First-principles data

Calculations on TiMoReS6 (space group P3m1) with LDA yield a density of states within about 0.2 eV of the Fermi energy of 0.513 states/eV per atom and a maximum site-projected spin moment of 0.000 μB.

Calculations on VPt$_{3}$ (space group P6$_{3}$/mmc) ((0001)-layered antiferromagnetic order) with TASK yield a density of states within about 0.2 eV of the Fermi energy of 1.117 states/eV per atom and a maximum site-projected spin moment of 1.882 μB. When VPt3 (phase not stated) is measured, the ordered moment is 1 μB (for V, 1.7 K, atomically ordered).

With LAK, we obtain for TiRu$_{2}$Ni (space group P4/mmm) a density of states within about 0.2 eV of the Fermi energy of 0.963 states/eV per atom and an average band velocity magnitude at E$_{F}$ of 4.009 10⁵ m/s.

With PBEsol, we obtain for Sc$_{3}$HfCo$_{4}$ (space group Pmmm) ((001)-plane biaxial strain: +0.75%) a density of states within about 0.2 eV of the Fermi energy of 0.514 states/eV per atom, a DOS spin polarization near E$_{F}$ of 33.65 %, a maximum site-projected spin moment of 0.498 μB, a strain energy of 0.993 meV per atom and a mean in-plane stress (negative in compression) of 1.749 GPa.

Calculations on CaTiIrAl (space group P4/nmm) (-0.5% biaxial strain in the (110) plane) with SCAN+rVV10 (remark: doubtful: the average over energy may be far from the value at the Fermi level itself, and can even change the other way) yield a density of states within about 0.2 eV of the Fermi energy of 0.289 states/eV per atom.

Calculations on PdTe$_{5}$ (space group C2/m) ((001)-plane biaxial strain: +1%) with WC yield a density of states within about 0.2 eV of the Fermi energy of 0.178 states/eV per atom.

Calculations on Cd$_{5}$S$_{2}$Se$_{3}$ (space group I4/mmm) (-2.4% [001] uniaxial strain) with PBEsol yield a density of states within about 0.2 eV of the Fermi energy of 0.255 states/eV per atom, a strain energy of 4.814 meV per atom and an axial stress under uniaxial loading (tensile positive) of -2.916 GPa.

Calculations on AuGe4 (space group Ccce) (+2.4% biaxial strain in the (010) plane, other dimensions held) with r2SCAN yield a density of states within about 0.2 eV of the Fermi energy of 0.398 states/eV per atom.

With PBEsol, we obtain for Mn$_{5}$CoNi (space group R3m) ((0001) biaxial strain, ε$_{∥}$ = +2%, ε$_{⊥}$ = 0) a density of states within about 0.2 eV of the Fermi energy of 1.508 states/eV per atom, a strain energy of 17.55 meV per atom and a mean in-plane stress (negative in compression) of 12.87 GPa.

Calculations on InAlPSb (space group P2$_{1}$/m) ((001) biaxial strain, ε$_{∥}$ = +2%, ε$_{⊥}$ = 0) with PBEsol yield a density of states within about 0.2 eV of the Fermi energy of 0.313 states/eV per atom, a strain energy of 7.486 meV per atom and a mean in-plane stress (negative in compression) of 2.510 GPa.

With TPSS, we obtain for L12 TiPd$_{3}$ (space group Pm$\bar{3}$m) ((111) biaxial strain, ε$_{∥}$ = +2.4%, ε$_{⊥}$ = 0) (remark: doubtful: the average over energy may be far from the value at the Fermi level itself, and can even change the other way) a density of states within about 0.2 eV of the Fermi energy of 0.648 states/eV per atom and an average band velocity magnitude at E$_{F}$ of 1.931 10⁵ m/s.

With LDA, we obtain for CrRhAs (space group P$\bar{6}$2m) (120° spin structure) a density of states within about 0.2 eV of the Fermi energy of 0.857 states/eV per atom and a maximum site-projected spin moment of 2.554 μB. In the lab, CrRhAs (P-62m) shows an ordered moment of 2.21 μB (for Cr, 3.5 K, neutron powder diffraction).

Calculations on RuIrO$_{4}$ (space group Cmmm) (+3% [010] uniaxial strain) with r2SCAN yield a density of states within about 0.2 eV of the Fermi energy of 0.460 states/eV per atom and an axial stress under uniaxial loading (tensile positive) of 12.15 GPa.

Calculations on V$_{3}$RhPt$_{4}$ (space group Amm2) (pressure: 4 GPa) with PBEsol yield a density of states within about 0.2 eV of the Fermi energy of 0.990 states/eV per atom.

With HSE06, we obtain for Y$_{2}$IrCo$_{3}$ (space group R$\bar{3}$m) a density of states within about 0.2 eV of the Fermi energy of 0.297 states/eV per atom, a DOS spin polarization near E$_{F}$ of -21.25 % and a maximum site-projected spin moment of 1.992 μB.

Calculations on HfZrNi$_{2}$Au$_{2}$Al$_{2}$ (space group P3m1) with MS-PBEl yield a density of states within about 0.2 eV of the Fermi energy of 0.468 states/eV per atom.

With v2-sregTM, we obtain for Lu$_{3}$Si$_{7}$ (space group Cmmm) a density of states within about 0.2 eV of the Fermi energy of 0.232 states/eV per atom.

Calculations on IrCu (space group I4$_{1}$/amd) with LDA yield a density of states within about 0.2 eV of the Fermi energy of 0.909 states/eV per atom and an average band velocity magnitude at E$_{F}$ of 3.097 10⁵ m/s.

Calculations on Fe$_{2}$Pt$_{5}$Ni$_{2}$Si (space group P4/mmm) with LDA yield a density of states within about 0.2 eV of the Fermi energy of 1.135 states/eV per atom, a DOS spin polarization near E$_{F}$ of -35.79 % and a maximum site-projected spin moment of 2.686 μB.

Calculations on Mo3W5 (space group Im-3m) (on the lattice of Nb3W5) with r²SCAN+D3(BJ)-ATM yield a density of states within about 0.2 eV of the Fermi energy of 0.481 states/eV per atom.

With r2SCAN, we obtain for La$_{2}$FeAlSe$_{6}$ (space group Fm$\bar{3}$m) a density of states within about 0.2 eV of the Fermi energy of 0.546 states/eV per atom, a DOS spin polarization near E$_{F}$ of -34.94 % and a maximum site-projected spin moment of 3.247 μB.

Calculations on AlMoN$_{2}$ (space group P$\bar{3}$m1) with SCAN yield a density of states within about 0.2 eV of the Fermi energy of 0.277 states/eV per atom and an average band velocity magnitude at E$_{F}$ of 6.405 10⁵ m/s.

Calculations on Y$_{4}$BiS$_{3}$ (space group I4/mmm) with r²SCAN+SOC yield a density of states within about 0.2 eV of the Fermi energy of 0.419 states/eV per atom.

With PBEsol, we obtain for GaB$_{4}$P$_{5}$ (space group R3m) ((0001) biaxial strain, ε$_{∥}$ = -1.5%, ε$_{⊥}$ = 0) a density of states within about 0.2 eV of the Fermi energy of 0.121 states/eV per atom, a strain energy of 6.583 meV per atom and a mean in-plane stress (negative in compression) of -5.592 GPa.